DFT results

Task: estimate the r²SCAN result for Li<sub>2</sub>Te<sub>2</sub>O<sub>5</sub> (Pbcn).
Answer: B<sub>0</sub> 28 GPa

Q: What does GGA-PBEsol give for Hf<sub>2</sub>N<sub>2</sub>Te (P-3m1)?
A: The B<sub>0</sub> is 151 GPa.

Q: What does r²SCAN give for Li<sub>3</sub>DyAs<sub>2</sub> (P-3m1)?
A: The B<sub>0</sub> is 59 GPa.

Q: What does r²SCAN give for Lu<sub>4</sub>HfGe<sub>3</sub>O<sub>14</sub> (R-3m)?
A: The B<sub>0</sub> is 217 GPa.

Q: What does r²SCAN give for hollandite IrO<sub>2</sub>?
A: The B<sub>0</sub> is 147 GPa.

Q: What does r²SCAN give for Hf<sub>2</sub>Ru<sub>5</sub>OsAl<sub>4</sub> (P-3m1)?
A: The B<sub>0</sub> is 216 GPa.

Q: What does r²SCAN give for CsPa<sub>2</sub>P<sub>3</sub> (P-3m1)?
A: The B<sub>0</sub> is 62 GPa.

Task: estimate the GGA-PBEsol result for AgIn<sub>26</sub>As<sub>26</sub>I (R3m).
Answer: B<sub>0</sub> 54 GPa

Task: estimate the GGA-PBEsol result for HfPd2Ag2 (Cmmm).
Answer: B<sub>0</sub> 160 GPa

Q: What does r²SCAN give for CuAu<sub>3</sub>Al<sub>2</sub> (Pmc2<sub>1</sub>)?
A: The B<sub>0</sub> is 141 GPa.

Q: What does r²SCAN give for CeHfO<sub>2</sub>N (Pna2<sub>1</sub>)?
A: The B<sub>0</sub> is 186 GPa.

Q: What does r²SCAN give for La<sub>2</sub>YTaO<sub>5</sub>Se<sub>2</sub> (Cmcm)?
A: The B<sub>0</sub> is 106 GPa.

Task: estimate the r²SCAN result for CaMg<sub>3</sub>S<sub>4</sub> (R-3m).
Answer: B<sub>0</sub> 74 GPa

Task: estimate the r²SCAN result for MoCoSi (Pnma).
Answer: B<sub>0</sub> 250 GPa

Q: What does r²SCAN give for Ti<sub>17</sub>S<sub>20</sub> (R3m)?
A: The B<sub>0</sub> is 99 GPa.

Task: estimate the r²SCAN result for MoIr<sub>5</sub>Pt<sub>3</sub> (R-3m).
Answer: B<sub>0</sub> 327 GPa

Task: estimate the r²SCAN+rVV10 result for YAs (P6<sub>3</sub>/mmc).
Answer: B<sub>0</sub> 64 GPa

Q: What does r²SCAN give for Sm<sub>3</sub>IrIn<sub>5</sub> (P-62m)?
A: The B<sub>0</sub> is 61 GPa.

Task: estimate the r²SCAN+rVV10 result for InSnI<sub>3</sub> (Pnma).
Answer: B<sub>0</sub> 14 GPa

Q: What does r²SCAN give for A15 Zr<sub>3</sub>Au?
A: The B<sub>0</sub> is 124 GPa.

Task: estimate the r²SCAN result for Y2Zr2O7 (Fd-3m).
Answer: B<sub>0</sub> 177 GPa

Task: estimate the r²SCAN+rVV10 result for Cu6Sn5 (C2/c).
Answer: B<sub>0</sub> 99 GPa
Measurements on it find a bulk modulus of 84.4 GPa (ultrasonic pulse-echo).

Task: estimate the r²SCAN result for wolframite-type NiWO<sub>4</sub>.
Answer: B<sub>0</sub> 175 GPa
Experiment gives it a bulk modulus of 137 GPa (monoclinic wolframite, powder, high-pressure synchrotron XRD).

Q: What does r²SCAN give for Y<sub>2</sub>ThNi<sub>2</sub> (C2/m)?
A: The B<sub>0</sub> is 68 GPa.

Task: estimate the r²SCAN result for BaMn<sub>3</sub>Co<sub>8</sub>Ge<sub>3</sub>As<sub>2</sub> (P4/mmm).
Answer: B<sub>0</sub> 119 GPa

Task: estimate the r²SCAN+rVV10 result for Mg<sub>3</sub>TeSe<sub>2</sub> (Immm).
Answer: B<sub>0</sub> 61 GPa

Task: estimate the r²SCAN+rVV10 result for CsLiTe (P4/nmm).
Answer: B<sub>0</sub> 19 GPa

Task: estimate the r²SCAN result for YAsS (Pnma).
Answer: B<sub>0</sub> 88 GPa

Q: What does r²SCAN+D4 give for P<sub>2</sub>S<sub>7</sub> (P-1)?
A: The B<sub>0</sub> is 12 GPa.

Task: estimate the r²SCAN result for SrPt<sub>2</sub>O<sub>5</sub> (P4<sub>2</sub>/mnm).
Answer: B<sub>0</sub> 150 GPa

Q: What does r²SCAN give for Mg<sub>4</sub>PI<sub>5</sub> (P2<sub>1</sub>/m)?
A: The B<sub>0</sub> is 25 GPa.

Task: estimate the r²SCAN result for Ba<sub>2</sub>In<sub>2</sub>Ta<sub>2</sub>O<sub>9</sub> (P-3m1).
Answer: B<sub>0</sub> 168 GPa